DFT results

PET-OMat-S (machine-learned potential) run on Sc5Sb4Te (I4/m) finished: average volume per atom = 25.5 Å³/atom
r2SCAN-L run on KNbO3 (P4mm) finished: average volume per atom = 13.0 Å³/atom; vs experiment: volume 12.98 Å³/atom (diffraction)
PBEsol run on TiHf3Mg2O10 (Cm) finished: average volume per atom = 12.6 Å³/atom
SevenNet-0 (machine-learned potential) run on Zr2ScN3 (P-3m1) finished: average volume per atom = 12.0 Å³/atom
PET-OMat-S (machine-learned potential) run on CuPdMg3 (Cmcm) finished: average volume per atom = 17.2 Å³/atom
PET-OMAD-S (machine-learned potential) run on Cu2RhSc (I4/mmm) finished: average volume per atom = 13.7 Å³/atom
PBEsol run on Ru3OsTi4Hf8 (I4/mmm) finished: average volume per atom = 17.9 Å³/atom
PBEsol run on ZrCu4S4 (I-42m) finished: average volume per atom = 17.9 Å³/atom